First-principles data

DFT (PBEsol) run on tetragonal rubidium hexachlorotellurate (I4/m, no. 87) finished: computed band gap = 2.54 eV; vs experiment: Rb2TeCl6 (Fm-3m): optical gap 2.38 eV (300 K, diffuse reflectance)